Computed values

formula; symmetry; case; method; remark; result; expt.
tristrontium aluminate; I4/mmm, no. 139; -2.4% biaxial strain parallel to (100); LAK; -; harmonic average of the effective mass of holes over crystal directions 1.113 m_e; -
CrSi; P212121; -; r²SCAN; -; atomic volume 12 Å³ per atom; CrSi (P213): volume = 12.33 Å³/atom (diffraction)
CCr₂GeLaSi; P4mm, no. 99; -; GGA-PBEsol; -; formation energy from the elements -0.5 eV atom⁻¹; -
Ca₂HfMoO₆; Fm3̄m, no. 225; -; r²SCAN; doubtful: a missing or small moment may come from starting with too little spin, or none; formation energy from the elements -3.0 eV atom⁻¹; -